{"compound": "ordered Mg0.5Zn0.5O", "space_group": "#156", "method": "PET-OMAD-S (machine-learned potential)", "volume [A^3/atom]": 11.9}
{"compound": "L11 NiCu", "space_group": "#166", "system": "-1% biaxial strain parallel to (0001)", "method": "LDA", "remark": "doubtful", "density of electronic states g(E) within roughly 0.2 eV on either side of the Fermi level [states/eV per atom]": 0.801}
{"compound": "ordered SnS0.5Se0.5", "space_group": "#123", "system": "uniaxial strain ε = -1.6% along [100]", "method": "SevenNet-0 (machine-learned potential)", "strain energy per atom [meV/atom]": 0.769, "stress along the uniaxial loading direction (positive for tension) [GPa]": -0.573}
{"compound": "alpha-MnS", "space_group": "Fm-3m", "method": "r2SCAN", "remark": "not the ground state", "volume [A^3/atom]": 17.8, "measured": "volume 17.82 Å³/atom (diffraction)"}
{"compound": "Nb3ZrC2 (niobium zirconium carbide)", "space_group": "#8", "method": "PBEsol", "formation enthalpy [eV/atom]": -0.56}
{"compound": "TiNbO4 (titanium niobium oxide)", "space_group": "#115", "method": "PBEsol", "volume [A^3/atom]": 10.1}
{"compound": "Li-Bi compound Li3Bi", "space_group": "#194", "system": "uniaxial strain ε = -0.8% along [0001]", "method": "GW (G0W0@PBE)", "calculated minimum direct energy gap [eV]": 1.446}
{"compound": "TiSi3C4", "space_group": "#25", "method": "rev-vdW-DF2", "density ρ [g/cc]": 3.025, "⟨dNN⟩ [Å]": 1.742, "a-axis lattice constant [Å]": 3.189, "cell parameter along the b axis [Å]": 5.368, "c-axis lattice parameter [Å]": 5.778, "mean distance between the titanium site and the 3 closest atoms [Å]": 1.959}
{"compound": "2H-GaAs", "method": "GW (G0W0@LDA)", "calculated energy gap [eV]": 0.92, "measured": "GaAs (phase not stated): band gap 1.42 eV (approximate, undoped)"}
{"compound": "Li-Mn-Bi compound LiMnBi2", "space_group": "#129", "method": "PW91", "remark": "not the ground state", "total magnetic moment per atom [μB/atom]": 0.80}
{"compound": "ordered MoS1.5Se0.5", "space_group": "#12", "system": "+1.6% biaxial strain parallel to (100)", "method": "PBE+D3(BJ)", "maximum first-shell bond length around sulfur [Å]": 2.416, "lattice strain perpendicular to the (100) planes [%]": -0.578}
{"compound": "HfCrN2 (hafnium chromium nitride)", "space_group": "#174", "method": "PBEsol", "remark": "not the ground state; doubtful", "density of electronic states g(E) within roughly 0.4 eV on either side of the Fermi level [states/eV per atom]": 0.438}
{"compound": "Cu-In compound Cu2In5", "space_group": "#139", "system": "pressure: 8 GPa", "method": "PBE", "a-axis lattice constant [Å]": 3.093, "c-axis lattice parameter [Å]": 28.40, "density ρ [g/cc]": 8.572, "⟨dNN⟩ [Å]": 2.869, "shortest In–neighbor distance in the first coordination shell [Å]": 2.780, "maximum first-shell bond length around indium [Å]": 3.281}
{"compound": "MoFe2B4 (molybdenum iron boride)", "space_group": "#71", "system": "uniaxial strain ε = +0.75% along [001]", "method": "LAK", "remark": "doubtful: the cells may be in different spin or electronic states, so their differences needn't come from the stated change", "total magnetic moment per atom [μB/atom]": 0.54}
{"compound": "InBNBi", "space_group": "Cm", "method": "PBE+D3(BJ)", "volume [A^3/atom]": 18.9}
{"compound": "Ba2TiNbO6 (barium titanium niobium oxide)", "space_group": "#123", "system": "pressure: 5 GPa", "method": "PBEsol", "dilatation ΔV/V [%]": -2.569}